{"formula": "tetragonal CsAuBr3 perovskite", "sg": "I4/mmm, no. 139", "case": "-2.4% (001) biaxial strain", "xc": "PBEsol", "energy relative to the unstrained cell [meV/atom]": 7.259, "mean in-plane stress, positive in tension [GPa]": -1.556, "hole mass (harmonic mean over directions) [m_e]": 0.133}
{"formula": "Ag2 Pt5 Zr1", "sg": "I4/mmm, no. 139", "xc": "r2SCAN", "density [g/cm³]": 16.35, "mean distance to the nearest neighbour [Å]": 2.816, "lattice constant a [Å]": 4.039, "lattice constant c [Å]": 15.97, "mean distance from the Ag site to its 12 nearest neighbours [Å]": 2.870}
{"formula": "Ba2 Bi1 O6 P1", "sg": "Fm-3m, no. 225", "xc": "MACE-MPA-0 (machine-learned potential)", "remark": "without LO-TO splitting", "highest zone-center phonon frequency [cm⁻¹]": 664}
{"formula": "H4 I4 Se1 Te3 Ti4", "sg": "R3m, no. 160", "xc": "PBE0", "computed smallest direct gap [eV]": 2.635}
{"formula": "Mn3Si", "sg": "Pm-3n", "measured": "Mn3Si (Fm-3m): formation enthalpy = -137 kJ/mol (298 K)", "xc": "r2SCAN", "remark": "doubtful", "formation energy [eV per atom]": -0.04}
{"formula": "Rh1 Sc1 Sn1", "sg": "Pnma, no. 62", "xc": "PBEsol+DMFT", "computed band gap [eV]": 0.00}
{"formula": "Mn2Nb5", "sg": "I4/mmm", "case": "on the lattice of Ta2Nb5", "xc": "PBEsol", "net magnetic moment [μB per atom]": 0.62}
{"formula": "HfCr4In3", "sg": "P4/mmm", "xc": "WC", "density of states within about 0.2 eV of the Fermi level [states/eV per atom]": 0.686, "spin polarisation near the Fermi level [%]": -51.27, "largest spin moment on one atom [μB]": 2.768}
{"formula": "N7 Nb2 Ti3 V2", "sg": "R3m, no. 160", "xc": "r2SCAN", "formation energy [eV per atom]": -1.51}
{"formula": "Mg1 Pb3 S2 Se1 Te1", "sg": "I4mm, no. 107", "xc": "HSE06", "computed smallest direct gap [eV]": 1.095}
{"formula": "Co1 Ni5 Pt6", "sg": "Cmmm, no. 65", "xc": "PET-OMat-S (machine-learned potential)", "volume [Å³ per atom]": 13.3}
{"formula": "vanadium monoselenide", "sg": "P63/mmc, no. 194", "case": "+0.8% axial strain in the [1-100] direction", "xc": "PBEsol", "remark": "not the ground state", "net magnetic moment [μB per atom]": 1.02}
{"formula": "Pt2CoAl3", "sg": "P4/mmm", "xc": "LDA", "density of states within about 0.2 eV of the Fermi level [states/eV per atom]": 0.560}
{"formula": "CrAl2", "sg": "Pnma", "case": "spins ferromagnetic", "xc": "r2SCAN", "net magnetic moment [μB per atom]": 0.62}
{"formula": "Ag1 Au1 La2 O4", "sg": "P-1, no. 2", "case": "+1% axial strain in the [010] direction", "xc": "PBEsol", "computed band gap [eV]": 1.65}
{"formula": "Cr3 Ni1", "sg": "Cmmm, no. 65", "xc": "PBEsol", "remark": "without LO-TO splitting", "highest zone-center phonon frequency [cm⁻¹]": 346}
{"formula": "Al3 Pt1 Ta1 Ti1", "sg": "P63mc, no. 186", "xc": "r2SCAN", "density of states within about 0.4 eV of the Fermi level [states/eV per atom]": 0.648}
{"formula": "Cr3 Mn4", "sg": "I4/mmm, no. 139", "xc": "PET-OMat-S (machine-learned potential)", "remark": "without LO-TO splitting", "highest zone-center phonon frequency [cm⁻¹]": 287}
{"formula": "Cd1 Hg3 Se7 Zn3", "sg": "R3m, no. 160", "xc": "PBEsol", "reflectance at 589 nm [%]": 31.22, "refractive index at 589 nm": 3.346, "extinction coefficient at 589 nm": 0.756, "refractive index at 193 nm": 1.991, "extinction coefficient at 193 nm": 1.729}
{"formula": "Ag4MoTe4", "sg": "I-42m", "xc": "PBEsol+DMFT", "largest lasting moment of a d shell in the paramagnet [μB]": 1.721, "largest instantaneous moment of a d shell [μB]": 2.373}
{"formula": "lithium orthotellurate", "sg": "R-3, no. 148", "xc": "r2SCAN", "lowest optical phonon at the zone centre (negative if imaginary) [cm⁻¹]": 121.5, "mean electronic relative permittivity": 2.900, "long-wavelength refractive index (mean over directions)": 1.703, "birefringence (extraordinary less ordinary index)": -0.001}
{"formula": "Ir1 V7", "sg": "I4/mmm, no. 139", "xc": "r2SCAN", "lattice constant a [Å]": 4.210, "lattice constant c [Å]": 11.92, "density [g/cm³]": 8.630, "mean distance to the nearest neighbour [Å]": 2.554}
{"formula": "FeCo2Pd5", "sg": "Cmmm", "xc": "SevenNet-0 (machine-learned potential)", "volume [Å³ per atom]": 14.2}
{"formula": "B19 VPt", "sg": "Pmma, no. 51", "case": "under 10 GPa pressure", "measured": "VPt (Pmma): a = 4.413, b = 2.693, c = 4.767 Å (X-ray powder diffraction, on the paper's own axes)", "xc": "r2SCAN", "lattice constant a [Å]": 4.331, "lattice constant b [Å]": 2.655, "lattice constant c [Å]": 4.718, "density [g/cm³]": 15.06, "mean distance to the nearest neighbour [Å]": 2.637, "shortest distance from V to its first shell of neighbours [Å]": 2.637}
{"formula": "Cu2 Mo1 Pt3", "sg": "P4/mmm, no. 123", "case": "+1% (001) biaxial strain", "xc": "r²SCAN-L", "computed band gap [eV]": 0.00}
{"formula": "ZrTiN2", "sg": "P2/m", "xc": "mBEEF", "computed band gap [eV]": 0.00}
{"formula": "Cd1 Sb2 Sn1", "sg": "Amm2, no. 38", "xc": "r2SCAN", "density [g/cm³]": 5.595, "mean distance to the nearest neighbour [Å]": 2.805, "lattice constant a [Å]": 9.319, "lattice constant b [Å]": 9.225, "lattice constant c [Å]": 13.11}
{"formula": "Ca1 Ga1 Ge1", "sg": "P63/mmc, no. 194", "case": "using the CaGaPb cell parameters", "xc": "PBEsol", "density of states within about 0.4 eV of the Fermi level [states/eV per atom]": 0.283}
{"formula": "sodium zinc antimonide", "sg": "P4/nmm, no. 129", "xc": "rSCAN", "computed band gap [eV]": 0.00}
{"formula": "F3 H3 Mo1", "sg": "R3m, no. 160", "case": "under 4 GPa pressure", "xc": "r²SCAN+rVV10", "volume [Å³ per atom]": 7.9}
{"formula": "Ni7 Ti2", "sg": "Fmmm, no. 69", "xc": "PBEsol", "density of states within about 0.2 eV of the Fermi level [states/eV per atom]": 1.016}
{"formula": "Fe2 Mn2 Ni3 Pt1", "sg": "I4mm, no. 107", "xc": "r2SCAN", "remark": "doubtful: it relaxed to a cell whose proportions differ from the given one's by over 8%", "lowest optical phonon at the zone centre (negative if imaginary) [cm⁻¹]": 113.8}